Compound, Space group, System, Method, Remark, Computed band gap [eV], experimental value
InAlO3 (indium aluminum oxide), Imma, at 9 GPa, PBE0@PBE, -, 4.59, -
Sn2OS, P-4m2, -, rev-vdW-DF2, doubtful: the gap is so narrow that the bands may be crossed or inverted, 0.08, -
PbSi2CGe2, Cm, on the lattice of SnSi2CGe2, PBE, -, 0.00, -
Zn2GeSe3, P3m1, on the lattice of Zn2GeS3, HSE06@PBE, -, 0.87, -
tin dioxide (SnO2), P4_2/nmc, -, GW (G0W0@PBE), -, 1.43, "SnO2 (rutile, P42/mnm): band gap = 3.5 eV"
ZrMo3S8, P-6m2, -, LDA, -, 0.00, -
Hf2Zr3Se10 (hafnium zirconium selenide), C2/m, +1.5% uniaxial strain along [010], r2SCAN, -, 0.00, -
Al2BN3, P3m1, -, HSE06, -, 5.64, -
Zn3BN3, P4/mmm, -, HSEsol, -, 0.00, -
SnMoS4 (tin molybdenum sulfide), P-6m2, "+4.5% uniaxial strain along [0001], other dimensions held", LDA, doubtful: the gap is so narrow that the bands may be crossed or inverted, 0.05, -
Cs2Pb2Br3Cl3, R-3m, "+2% biaxial strain in the (0001) plane, other dimensions held", HSE06@PBE, -, 2.39, "unstrained CsPbBr1.5Cl1.5 (alloy, Pnma): band gap = 2.72 eV"
MgZnTe2 (magnesium zinc telluride), P3m1, -1.6% biaxial strain in the (0001) plane, PBE, -, 1.42, -
thortveitite-type Mg2As2O7, C2/m, -1.5% biaxial strain in the (010) plane, PBE0@PBE, -, 5.90, -
Ag2Ga2SSe3, P3m1, -, PBE+D4, -, 0.00, -
HfZrGe2O8, P-4m2, -, PBE, -, 0.97, -
cubic potassium bismuthide, -, -, PBEsol, doubtful, 0.25, -